Calculated properties

K2Mg2W2O9 (potassium magnesium tungsten oxide) (P321) was studied in r2SCAN+rVV10, where its heat of formation equals -2.57 eV/atom.
NaSrAs (sodium strontium arsenide) (P63/mmc) was studied in DFT (r2SCAN), where its heat of formation equals -0.99 eV/atom.
ordered MgTe0.5S0.5 (Pbam) was studied in DFT-PBE, where its heat of formation equals -1.12 eV/atom.
Within DFT-PBEsol, Tm2O3 (thulium oxide) (C2/m) is found to have a heat of formation of -3.72 eV/atom. Experimentally, Tm2O3 (cubic, Ia-3) has a formation enthalpy of -1888 kJ/mol (298 K).
Tl4ICl3 (R3m) was studied in r2SCAN+rVV10, where its heat of formation equals -1.02 eV/atom.
Zr3Ti2CSb3 (P63/mcm) was studied in DFT (r2SCAN), where its heat of formation equals -0.84 eV/atom.
Within DFT (r2SCAN), CuRuO3 (copper ruthenium oxide) (C2) is found to have a heat of formation of -0.90 eV/atom.
SrPd5Si3 (Cmcm) was studied in DFT (LDA), where its heat of formation equals -0.79 eV/atom.
Bi4Ti3O12 (Pc) was studied in DFT (r2SCAN), where its heat of formation equals -2.29 eV/atom.
Within DFT (r2SCAN), LiMgPdP (lithium magnesium palladium phosphide) (F-43m) is found to have a heat of formation of -0.50 eV/atom.
Within DFT (r2SCAN), Pt2IrO4 (platinum iridium oxide) (P42/mmc) is found to have a heat of formation of -0.59 eV/atom.
Within DFT-PBE, BaLaTi2O6 (P4/mmm) is found to have a heat of formation of -3.18 eV/atom.
Within DFT-PBE, intermetallic ScMg2Ir2Ga3 (P-6m2) is found to have a heat of formation of -0.53 eV/atom.
MoAs2P2 (C2/c) was studied in DFT (r2SCAN), where its heat of formation equals -0.21 eV/atom.
Within r2SCANh, Li5GaO4 (P-42m) is found to have a heat of formation of -1.99 eV/atom.
Within r2SCAN+U, CoMn7O12 (cobalt manganese oxide) (C2/c) is found to have a heat of formation of -1.93 eV/atom.
Within DFT (r2SCAN), YFeGa4 (Pmma) is found to have a heat of formation of -0.37 eV/atom.
orthorhombic Ta3N5 was studied in r2SCANh, where its heat of formation equals -1.29 eV/atom. In the lab, it shows a formation enthalpy of -849.8 kJ/mol, or -1.101 eV/atom (powder, high-temperature oxide melt drop solution calorimetry).
Within DFT-PBEsol, Bi2TeO6 (P21/c) is found to have a heat of formation of -1.22 eV/atom.
Within rev-vdW-DF2, CuBr (copper bromide) (Fddd) is found to have a heat of formation of -0.20 eV/atom. Experimentally, CuBr (F-43m) has a formation enthalpy of -25.3 kcal/mol (298 K).
Li10Be2O7 (P-1) was studied in DFT-PBE, where its heat of formation equals -2.00 eV/atom.
Ca6Zr5TiF36 (calcium zirconium titanium fluoride) (C2/m) was studied in PBE0, where its heat of formation equals -4.01 eV/atom.
Within DFT-PBE, CsNa2BO3 (Pmmn) is found to have a heat of formation of -1.93 eV/atom.
Within DFT (r2SCAN), Sr2CuRuO6 (strontium copper ruthenium oxide) (R-3) is found to have a heat of formation of -1.89 eV/atom.
Within r2SCAN+rVV10, ClF3 (C2/m) is found to have a heat of formation of -0.73 eV/atom.
Within r2SCAN+rVV10, RbVF3 (Pm-3m) is found to have a heat of formation of -3.14 eV/atom.
SrRhH7 (strontium rhodium hydride) (R3m) (no spin) was studied in DFT (r2SCAN), where its heat of formation equals -0.32 eV/atom.
Within DFT (r2SCAN), Sr3BiCrO3 (strontium bismuth chromium oxide) (P63/m) is found to have a heat of formation of -2.31 eV/atom.
CsSnBr3 (cesium tin bromide) (C2/m) was studied in r2SCAN+rVV10, where its heat of formation equals -1.34 eV/atom.
Within DFT (r2SCAN), CuFe2O4 (copper iron oxide) (P21/m) is found to have a heat of formation of -1.37 eV/atom. As measured, CuFe2O4 (phase not stated) has a formation enthalpy of -230.69 kcal/mol (single crystal, 298 K).
Rb4SnO3 (rubidium tin oxide) (P-1) was studied in DFT-PBE, where its heat of formation equals -1.26 eV/atom.
Within r2SCAN+U, MnPdF4 (I41md) is found to have a heat of formation of -2.19 eV/atom.